crystal, symmetry, functional, G [GPa], elastic modulus (E) [GPa], measured
monoclinic ordered Cd0.25Zn0.75Se, C2, r²SCAN+rVV10, 25, 66, -
rhombohedral Bi2Ge3Te6, R-3m, r²SCAN+rVV10, 26, 63, -
trigonal Ga2Ni5Te2, P-3m1, r²SCAN, 28, 73, -
rhombohedral CrI12Zr6, R-3, r²SCAN, 11, 26, -
K2ZnTiSe4, I-42m, GGA-PBEsol, 16, 40, -
cubic OSc, Fm-3m, r²SCAN, 109, 276, -
rhombohedral MoO3, R3, r²SCAN, 23, 56, -
hexagonal FLiMgO4Ta2, P-6c2, r²SCAN, 98, 242, -
tetragonal AgMnSe2, I-42d, r²SCAN, 7, 21, -
orthorhombic Li2O5Si2, Pbcn, r²SCAN, 51, 125, "Li2O5Si2 (Ccc2): Young's modulus 122 GPa (polycrystal, 295 K, ultrasonic resonance); Li2O5Si2 (amorphous): shear modulus 30 GPa"
monoclinic O3RbTe, C2/c, r²SCAN, 41, 100, -
tetragonal AlCoGa4, I4/mcm, r²SCAN, 43, 112, -
triclinic F7PSi, P1, r²SCAN+rVV10, 4, 11, -
trigonal Br2PTb2, P-3m1, r²SCAN, 14, 36, -
Ba2HfS4, I4/mmm, r²SCAN+rVV10, 34, 86, -
rhombohedral BGaO4Zn, R3, r²SCAN, 57, 155, -